Simulation summary

HISS gives cubic perovskite strontium ferrate(IV) (uniaxial [001] strain of +1.5%) a density of states within about 0.2 eV of the Fermi level of 0.076 states/eV per atom, a spin polarisation near the Fermi level of 100 %, a largest spin moment on one atom of 3.753 μB, an energy relative to the unstrained cell of 1.774 meV/atom and a uniaxial stress, positive in tension of 3.326 GPa. Experiment gives unstrained SrFeO3 (cubic perovskite, Pm-3m) an ordered moment of 2.7 μB (for Fe, spiral order, near-stoichiometric oxygen).

PBEsol predicts that ordered In0.2Ga0.8N (R3m) has a transverse speed of sound in a polycrystal of 3.732 km/s and an elastic Debye temperature of 538.5 K.

r²SCAN gives cristobalite-type germanium dioxide (P41212) a lowest optical phonon at the zone centre (negative if imaginary) of 71.53 cm⁻¹, a mean electronic relative permittivity of 2.777, a long-wavelength refractive index (mean over directions) of 1.666 and a birefringence (extraordinary less ordinary index) of -0.005. When GeO2 (P42/mnm) is measured, the electronic permittivity is 4.4 (along c). When GeO2 (amorphous) is measured, the refractive index is 1.607 (at 589 nm). When GeO2 (hexagonal, P3121) is measured, the size of the birefringence is 0.04.

mBEEF gives Ti3Mo3Ge2Si (P-62m) (uniaxial [0001] strain of +2%) a density of states within about 0.2 eV of the Fermi level of 0.828 states/eV per atom, an energy relative to the unstrained cell of 3.387 meV/atom and a uniaxial stress, positive in tension of 3.720 GPa.

r²SCAN gives Ga4SiO8 (C2/m) a formation energy of -2.2 eV per atom.

rVV10 gives SrBi2O4 (C2/m) (+2% strain along the [001] axis, no transverse cell relaxation) a lowest optical phonon at the zone centre (negative if imaginary) of 36.32 cm⁻¹.

r²SCAN gives ordered Hg0.2Cd0.8S0.2Te0.8 (R3m) (under biaxial strain of +0.8% in the (0001) plane) (remark: without LO-TO splitting) a highest zone-center phonon of 264 cm⁻¹.

PBEsol gives CsSrCO3F (P-6m2) (under biaxial strain of -0.75% in the (11-20) plane) an energy relative to the unstrained cell of 0.558 meV/atom and a mean in-plane stress, positive in tension of -0.701 GPa.

HSE06 predicts that Y2AgGa (P4/mmm) (remark: doubtful: it includes the strain energy of another functional's geometry) has a formation energy of -0.5 eV per atom.

HSE12 predicts that AuPd2 (Fm-3m) has a density of states within about 0.4 eV of the Fermi level of 1.002 states/eV per atom and a highest zone-centre vibration of the computed cell of 186.6 cm⁻¹.

PET-OMat-S (machine-learned potential) predicts that K2Ba2AsP (P-4m2) has a bulk modulus of 23 GPa.

r²SCAN predicts that Sr2AgMg (Amm2) has a volume of 36 Å³ per atom.